Calculated properties

brannerite CeTi₂O₆ | r²SCAN+rVV10 | enthalpy of formation: -3.50 eV/atom [lab value: formation enthalpy = -2949 kJ/mol (298 K, oxide melt drop solution calorimetry)]
Li₃HgSe (P4/nmm) | r²SCAN+rVV10 | enthalpy of formation: -0.92 eV/atom
ScIrS (F4̄3m) | r²SCAN | enthalpy of formation: -0.81 eV/atom
AgGa₂ (Fm3̄m) | r²SCAN | enthalpy of formation: 0.07 eV/atom
rutile-type FeF₂ | r²SCAN+U | enthalpy of formation: -2.54 eV/atom [lab value: formation enthalpy = -711.3 kJ/mol (298 K)]
NdCuOTe (P4/nmm) | r²SCAN | enthalpy of formation: -2.00 eV/atom
Sn₃S₄ (R3̄m) | r²SCAN+rVV10 | enthalpy of formation: -0.44 eV/atom
Cu₂AuTaSe₄ (P4̄2m) | r²SCAN | enthalpy of formation: -0.53 eV/atom
ZnS₂O₄ (C2/c) | r²SCAN+rVV10 | enthalpy of formation: -1.23 eV/atom
LaPt₂Cd₂ (I4/mmm) | r²SCAN | enthalpy of formation: -0.79 eV/atom
Lu₃Ni₂B₂N₃ (I4/mmm) | r²SCAN | enthalpy of formation: -1.39 eV/atom
LuSbO3 (R3m) | r²SCAN+rVV10 | enthalpy of formation: -2.62 eV/atom
CaSb (P6₃/mmc) | r²SCAN | enthalpy of formation: -1.09 eV/atom
Li₃Pd₂Bi₂ (P4̄m2) | r²SCAN | enthalpy of formation: -0.50 eV/atom
mitrofanovite Pt3Te4 (R-3m) | vdW-DF-cx | enthalpy of formation: -0.35 eV/atom
Na₄SnO₃ (Cc) | r²SCAN+rVV10 | enthalpy of formation: -1.56 eV/atom